* Mo3ReS8 [Pmm2]: PBE+D3(BJ) volume 17.2 Å3/atom
* Pb2CuTeO6 [I4/m], ε_biax = +2% in the (001) plane: r²SCAN volume 13.1 Å3/atom
* MoRu [#187], biaxial ε$_{∥}$ = -1.2%, (0001) plane: LDA volume 13.8 Å3/atom
* LiAg$_{2}$Al [#123], biaxial ε$_{∥}$ = +1.5%, (001) plane: PBE volume 16.3 Å3/atom; vs experiment: unstrained LiAg2Al (Fm-3m): volume = 15.74 Å³/atom (diffraction)
* Pt$_{2}$PdNiSi$_{4}$ [#6], at p = 4 GPa: PBE volume 14.2 Å3/atom
* InGaAl2N4 [Cm]: PET-OMAD-S (machine-learned potential) volume 11.9 Å3/atom
* LaYNi$_{2}$O$_{6}$ [#123]: PET-MAD-S 1.6 (machine-learned potential) volume 10.6 Å3/atom
* Nb$_{3}$W$_{2}$Si$_{3}$ [#193]: PBEsol volume 15.3 Å3/atom
* Hf3CN2 [P6322], +2.4% biaxial strain in the (0001) plane: PBEsol volume 12.1 Å3/atom
* KLiMoCl$_{6}$ [#216]: PBEsol volume 24.4 Å3/atom
* Pb$_{2}$TiMnO$_{6}$ [#123], biaxial ε$_{∥}$ = -2%, (001) plane: PBE volume 11.8 Å3/atom
* Sr$_{2}$VNbO$_{6}$ [#123]: PET-OMat-S (machine-learned potential) volume 13.1 Å3/atom